compound, symmetry, system, observed, functional, remark, result
Pb2 W1, P6222, -, -, PBE, -, volume 22.7 Å³ per atom
Li2BiGaO4, P-3m1, -, -, PBEsol, -, electron effective mass 0.30 electron masses
Cu2 S1 Se1, P3m1, -, -, LDA, -, formation energy -0.13 eV per atom
Co4 Fe2 Mn1 Ni5, Pmm2, +0.8% equibiaxial strain in (001), -, MEAM (force field), -, "energy relative to the unstrained cell 1.089 meV/atom; mean in-plane stress, positive in tension 1.921 GPa"
CdI2-type IrTe2, -, -, "IrTe2 (C2): volume 23.77 Å³/atom (100 K, diffraction)", PBE, -, volume 25.2 Å³ per atom
NbMo5N6, C2/m, -3% uniaxial strain along [001], -, r2SCAN, -, volume 10.0 Å³ per atom
In2O3, P6/mmm, -, In2O3 (Ia-3): band gap 2.6 eV, PBEsol, doubtful: the gap is so narrow that the bands may be crossed or inverted, calculated smallest direct gap 0.506 eV
Ta, Im-3m, -, -, PBE, -, density of states within about 0.2 eV of the Fermi level 1.351 states/eV per atom; mean Fermi velocity 5.873 10⁵ m/s
Cd1 O2 Sn1, P4mm, -, -, rev-vdW-DF2, doubtful: the cell is unstable against strain in DFT, elastic constant C11 44.17 GPa; elastic constant C12 51.13 GPa; elastic constant C13 13.13 GPa; elastic constant C33 16.41 GPa; elastic constant C44 -7.75 GPa
Cu3 S2 Se1, P-6m2, under uniaxial strain of -1.2% in the [0001] direction, -, PBEsol, doubtful, "uniaxial stress, positive in tension -1.876 GPa"
Ga1 In1 S2, -, 2D sheet, -, PBEsol, doubtful, ionization energy 6.55 eV
Mo1 S2 Se2 W1, P-6m2, -, -, optB86b-vdW, -, volume 19.2 Å³ per atom